At the revPBE+D3 level, MoSi2-type OsAl$_{2}$ shows a calculated band gap E$_{g}$ of 0.33 eV.
At the r²SCAN+rVV10 level, zinc molybdate [P$\bar{1}$] shows a calculated band gap E$_{g}$ of 3.88 eV. Measurements on ZnMoO4 (P-1) find an optical gap of 3.96 eV (roughly, as the cut-off of a 2 mm thickness, at an unstated temperature, by optical transmission, on a single crystal).
At the PBE0 level, Sr$_{2}$Si$_{5}$N$_{8}$ [Pmn2$_{1}$] shows a calculated band gap E$_{g}$ of 5.22 eV. In the lab, it shows a band gap of 4.68 eV (orthorhombic, powder, diffuse reflection spectroscopy).
According to evGW0, zincblende indium phosphide (on the r2SCAN+rVV10 structure) has a calculated band gap E$_{g}$ of 1.51 eV. Experimentally, it has a band gap of 1.35 eV (sphalerite, at Γ).
According to HSEsol, alpha-potassium bifluoride [I4/mcm] has a calculated band gap E$_{g}$ of 9.35 eV.
At the r²SCAN with spin-orbit coupling level, CuNb$_{3}$O$_{8}$ [P2$_{1}$/c] (on the r2SCAN structure) shows a calculated band gap E$_{g}$ of 0.83 eV. As measured, it has a band gap of 1.3 eV (300 K).
At the r²SCAN0 level, KEuSiS$_{4}$ [P2$_{1}$] shows a calculated band gap E$_{g}$ of 2.20 eV. Experiment gives it a band gap of 1.72 eV.
According to vdW-DF-cx, RbY(TeO$_{3}$)$_{2}$ [Pnma] has a calculated band gap E$_{g}$ of 2.87 eV.
According to HSEsol, rocksalt europium selenide [Fm$\bar{3}$m] has a calculated band gap E$_{g}$ of 0.61 eV. Experiment gives EuSe (Fm-3m) a band gap of 1.8 eV (NaCl structure, 4f7 to 4f6(5d6s)1 gap).
According to CAM-B3LYP, hydrogen trititanate [C2/m] (on the r2SCAN+rVV10 structure) has a calculated band gap E$_{g}$ of 7.96 eV. As measured, Ti3O5(OH)2 (layered trititanate, C2/m) has a band gap of 3.65 eV (nanostructure, UV-vis diffuse reflectance).
According to r²SCAN+D3, K2Mo3O10 [C2/c] has a calculated band gap E$_{g}$ of 3.73 eV.
At the PBEsol with ACBN0's U's level, Sr$_{2}$ZnSn$_{2}$OS$_{6}$ [P$\bar{4}$2$_{1}$m] (on the r2SCAN structure) shows a calculated band gap E$_{g}$ of 2.73 eV. When it is measured, the band gap is 3.52 eV (tetragonal).
At the HSE06 level, Ca2Mg5Si8O22(OH)2 [C2/m] shows a calculated band gap E$_{g}$ of 6.85 eV.
At the DD-r²SCANH with spin-orbit coupling level, cubic strontium fluoride [Fm$\bar{3}$m] (on the r2SCAN structure) shows a calculated band gap E$_{g}$ of 12.37 eV.
According to B3LYP, argyrodite Ag$_{8}$GeS$_{6}$ (on the r2SCAN structure) has a calculated band gap E$_{g}$ of 1.88 eV. In the lab, it shows a band gap of 1.39 eV (single crystal, photocurrent quantum yield spectra).
At the HISS level, Hg$_{7}$InS$_{6}$Cl$_{5}$ [P$\bar{1}$] (on the r2SCAN+rVV10 structure) shows a calculated band gap E$_{g}$ of 2.97 eV. In experiments on Hg7InS6Cl5 (triclinic), the band gap is 2.54 eV.
According to r²SCAN+D4, smithsonite (zinc carbonate) has a calculated band gap E$_{g}$ of 4.43 eV.
According to r²SCAN0, δ-erbium(III) sulfide [P2$_{1}$/m] (on the r2SCAN structure) (remark: 4f levels left out) has a calculated band gap E$_{g}$ of 3.23 eV. In experiments on it, the band gap is 2.58 eV (monoclinic, single crystal).
At the r²SCAN0 level, Pb$_{2}$MnO$_{4}$ [P$\bar{4}$2$_{1}$c] (on the r2SCAN+U structure) shows a calculated band gap E$_{g}$ of 3.39 eV.
At the r²SCAN0 level, 1T-HfTe2 [P-3m1] shows a calculated band gap E$_{g}$ of 0.96 eV.
According to an optimally tuned hybrid with spin-orbit coupling, KCu3S2 [C2/m] (on the r2SCAN structure) has a calculated band gap E$_{g}$ of 1.75 eV. Measurements on it find a band gap of 1.46 eV (powder, UV-vis absorption).
According to HSE06, Tl$_{4}$Nb$_{2}$S$_{11}$ [P$\bar{1}$] (on the r2SCAN+rVV10 structure) has a calculated band gap E$_{g}$ of 1.85 eV.
At the HSE06 level, Tl2Hg3Se4 [C2/c] (on the r2SCAN+rVV10 structure) shows a calculated band gap E$_{g}$ of 1.77 eV. As measured, it has an optical gap of 1.57 eV (at an unstated temperature).
At the HSE06 level, rubidium tetrachloroaurate [C2/c] (on the r2SCAN+rVV10 structure) shows a calculated band gap E$_{g}$ of 3.17 eV. In the lab, it shows an optical gap of 2.37 eV (layered ABX4 type, monoclinic, powder absorption spectroscopy).
According to PBE+D3, Pb$_{7}$Bi$_{4}$Se$_{13}$ [C2/m] has a calculated band gap E$_{g}$ of 0.49 eV. Measurements on Pb7Bi4Se13 (C2/m) find an optical gap of 0.23 eV (at an unstated temperature, by diffuse reflectance).
At the G0W0 from r²SCAN with spin-orbit coupling level, ilmenite-type nickel titanate (on the r2SCAN+U structure) shows a calculated band gap E$_{g}$ of 3.69 eV.
At the MS2 level, C-type dysprosium oxide (remark: 4f levels left out) shows a calculated band gap E$_{g}$ of 4.20 eV. In experiments on it, the band gap is 4.9 eV.
At the LDA level, orthorhombic strontium hafnate [Pnma] shows a calculated band gap E$_{g}$ of 4.13 eV. As measured, SrHfO3 (Pnma) has a band gap of 6.1 eV (film, spectroscopic ellipsometry).
According to PBE, gamma-copper(I) chloride has a calculated band gap E$_{g}$ of 0.52 eV. Measurements on CuCl (F-43m) find a band gap of 3.4 eV.
According to PBE0, calcium iridate [Cmcm] has a calculated band gap E$_{g}$ of 2.10 eV. As measured, CaIrO3 (Cmcm) has a band gap of 0.34 eV (post-perovskite, resistivity).
According to LC-ωPBE, CsCl-type cesium iodide [Pm$\bar{3}$m] (on the r2SCAN+rVV10 structure) has a calculated band gap E$_{g}$ of 9.82 eV. Experimentally, it has an optical gap of 5.88 eV (9 K, three-photon spectroscopy).
According to rev-vdW-DF2, cerium vanadate [I4$_{1}$/amd] has a calculated band gap E$_{g}$ of 0.00 eV. Experimentally, it has a band gap of 1.8 eV (powder, diffuse reflectance).